DFT results

[r2SCAN+U] FeAlO₃ (R32): cell volume per atom = 9.3 Å3/atom; vs lab value: FeAlO3 (Pna21): volume 9.85 Å³/atom (298 K, diffraction)
[r2SCAN meta-GGA] Al₃BC (R3m): calculated density = 2.83 g/cc, signed distance to the hull of all other phases (positive above) = 40 meV/atom, cohesive energy = 5.07 eV/atom, DOS(EF) = 0.03 per eV per atom
[r2SCAN meta-GGA] USc₂Ti₂Pt₅ (Cmcm) (remark: the magnetic order is undecided): largest atomic magnetic moment = 1.99 μ_B, μ_0M_s = 0.00 T, absolute DOS spin polarization at EF = 0.0 %, E(lowest non-FM order) − E(FM) = -3 meV per magnetic atom
[r2SCAN meta-GGA] Zr₂Nb₆C₇ (Fm3̄m): net spin moment = 0.00 Bohr magnetons per atom
[DFT (PBE)] Sr2OsH6 (Fm-3m): calculated density = 5.51 g/cc, signed distance to the hull of all other phases (positive above) = -213 meV/atom, cohesive energy = 3.38 eV/atom
[r2SCAN meta-GGA] CsCo2F7 (Pbam): signed distance to the hull of all other phases (positive above) = 42 meV/atom
[r2SCAN meta-GGA] monoclinic Tb₂O₃: cell volume per atom = 14.0 Å3/atom; vs lab value: volume 14.19 Å³/atom (diffraction)
[r2SCAN+rVV10] K₂Ni₃S₄ (Fmmm): calculated band gap = 0.89 eV
[HSE06 hybrid DFT] NaAgBa₂O₄ (P4/mmm): calculated band gap = 2.38 eV
[DFT (PBE)] ordered In₀.₅Al₀.₅F₂ (P3₂21): calculated band gap = 4.12 eV
[DFT (PBEsol)] fergusonite YNbO₄ (C2/c): net spin moment = 0.00 Bohr magnetons per atom
[r2SCAN+rVV10] MgHfN₂ (I4₁/amd): cell volume per atom = 11.1 Å3/atom
[r2SCAN meta-GGA] V₂CrIr₄Zn (P4/mmm): largest atomic magnetic moment = 2.80 μ_B, μ_0M_s = 0.00 T, absolute DOS spin polarization at EF = 0.0 %, E(lowest non-FM order) − E(FM) = -36 meV per magnetic atom
[r2SCAN+rVV10] RbY2Te5 (Fmm2): formation energy = -1.17 eV/atom
[r2SCAN meta-GGA] LiNdO₂ (Pmmn) (remark: 4f levels left out): calculated band gap = 2.74 eV
[r2SCAN+rVV10] AcSn₂Br₇ (P2₁): calculated density = 5.35 g/cc, signed distance to the hull of all other phases (positive above) = 28 meV/atom, cohesive energy = 3.54 eV/atom